Calculated properties

formula  symmetry  case  experimental value  theory  remark  result
Mg5ZnS6  Cmmm  -  -  DFT (PBEsol)  -  a-axis length 5.155 Å; unit-cell parameter b 15.45 Å; unit-cell edge length c 5.155 Å
Pt2GeSi  Pmn21  -  -  DFT (PBEsol)  doubtful: it includes the strain energy of another functional's geometry  E_form -0.6 eV per atom
sodium tetrathiostannate  P-42_1c, #114  (001) surface plane, 3.5 Å slab  -  DFT (PBE)  -  surface energy γ 0.3 J/m^2
Bi3SbTe6  Cm, #8  2D sheet, layer count 2  -  HSEsol  -  theoretical minimum vertical band gap 0.781 eV
NaLaO2  I41/amd  (001) surface, 11.4 Å film  -  DFT (PBEsol)  -  electron affinity χ 1.1 eV
beta-InSe  P63/mmc  sheet, 1 layer  InSe (layered, R3m): electron affinity 4.45 eV (few layers)  HSE06@PBE  -  electron affinity χ 4.1 eV
ordered VAl0.5Ga0.5O3  R3, #146  -  -  vdW-DF2  doubtful: it includes the strain energy of another functional's geometry  E_form -2.5 eV per atom
NaZnH3  Pm-3m, #221  -  -  DFT (PBEsol)  -  a-axis length 3.636 Å; theoretical density 3.157 g cm⁻³; average nearest-neighbor distance ⟨d_NN⟩ 1.969 Å; mean Zn–neighbor distance (6 nearest neighbors) 1.818 Å
mercury sulfide  -  slab cut parallel to the (110) plane, about 12 Å thick, with selenium in place of the outermost sulfur  -  HSE06@PBE  -  ionization potential 5.8 eV
GaAlO3  R-3  (0001) surface, 17.7 Å film  -  DFT (PBEsol)  -  electron affinity χ 2.9 eV
cubic SrF2  Fm-3m  -  volume 15.54 Å³/atom (diffraction)  PET-MAD-S 1.6 (machine-learned potential)  -  volume per atom 16 A^3/atom
cupric oxide  P4_2/mmc, #131  (101) surface plane, 10.1 Å slab  -  DFT-LDA  -  density of states within about 0.2 eV of the Fermi energy 0.620 states/eV per atom